Calculated properties

compound, symmetry, system, functional, remark, EA [eV], lab value
CdTe, Pbca, "(010) surface, 18.4 Å film", DFT (r2SCAN), -, 3.90, "CdTe (cubic, F-43m): electron affinity 4.4 eV"
Ca5MnP4, "Cm, monoclinic", "(010) face, 8.1 Å film", r2SCAN+rVV10, not the ground state, 3.10, -
GeO, Imm2, "sheet, 4 layers", MVS, -, 3.38, -
In2GaAlTe4, "C2, monoclinic", "(100) face, 10.5 Å film", DFT (r2SCAN), "doubtful: the cells may differ in a second way, such as a distortion that only some of them made, so their differences needn't come from the stated change", 4.86, -
LaPtBi, P63mc, "(11-20) surface, 4.7 Å film", DFT-PBEsol, -, 3.73, -
BaGeAs2, "I-42d, tetragonal", "(110) face, 10.5 Å film", DFT (LDA), -, 3.33, -
Hf2PtSi2, P4/mbm, "(100) surface, 6.3 Å film", hybrid DFT (HSE06), -, 3.64, -
FrCdP, "P4/nmm, tetragonal", "(100) face, 15.7 Å film", DFT (r2SCAN), -, 2.37, -
SnO2, "Pnma, orthorhombic", "(001) face, 16.9 Å film", PBEsol+D3, -, 6.51, SnO2 (P42/mnm): electron affinity 4.8 eV
NiC4N2H8O4, C2/m, "sheet, 2 layers", optPBE-vdW, -, 3.95, -
MgTiO3, "P-1, triclinic", "(100) face, 15.1 Å film", HISS, -, 1.16, -
LiInSe2, "R-3m, rhombohedral", "(10-10) face, 6.7 Å film", DFT-PBEsol, -, 4.53, -
CaAl2Te4, "I422, tetragonal", "(100) face, 12.0 Å film", mTASK, -, 2.71, -
InBP2, "P3m1, trigonal", "(11-20) face, 3.6 Å film", r2SCAN+SOC, -, 4.20, -
hexagonal LaBr3, -, "(0001) face, 11.1 Å film", DFT (LDA), -, 3.46, -
IrF4, "Fdd2, orthorhombic", "(100) face, 7.0 Å film", HISS, -, 6.72, -
CsRbBr2F2, "I4mm, tetragonal", "(100) face, 4.2 Å film", hybrid DFT (HSE06), -, 1.94, -
KAsSeO6, "P312, trigonal", "(11-20) face, 7.3 Å film", DFT-PBEsol, -, 5.17, -
Ba2ThCu2Se5, "C2/m, monoclinic", "(010) face, 8.4 Å film", HSEsol, -, 2.82, -
Ge8S3Se3Te2, Cm, "sheet, 2 layers", DFT (LDA), doubtful, 3.89, -
RbClF, I4/mmm, "(110) surface, 8.4 Å film", DFT (r2SCAN), -, 2.98, -
NbS3-I, P-1, "sheet, 1 layer", GAM, -, 4.26, -
SnSe, P21/m, "sheet, 2 layers", hybrid DFT (HSE06), "doubtful: the cells may differ in a second way, such as a distortion that only some of them made, so their differences needn't come from the stated change", 3.36, "SnSe (orthorhombic (GeS-type, Pnma)): electron affinity 4.03 eV ((100) face, photoemission plus optical absorption)"
AlOCl, -, "neutral vacancy on the Cl sublattice (VCl) in a sheet, 24-atom cell", HISS, doubtful, 3.95, -